First-principles data

When monoclinic Se₃Zr₂ in C2/c, No. 15 is calculated with r2SCAN, the magnetic moment per atom is 0.0 μB/atom.

When monoclinic ClOSb in C2/m, No. 12 is calculated with r²SCAN+rVV10, the V/N is 22 Å³ per atom. When ClOSb (P21/c) is measured, the volume is 22.66 Å³/atom (diffraction).

When orthorhombic Au₂GeS₄Sr in I222, No. 23 is calculated with PBE, the crystal density is 5.53 g/cm3, the ΔE vs. competing phases is 21 meV per atom and the E_coh is 3.66 eV atom⁻¹.

We ran r2SCAN on orthorhombic B₄ScTc in Cmmm, No. 65 and found that its V/N is 10 Å³ per atom.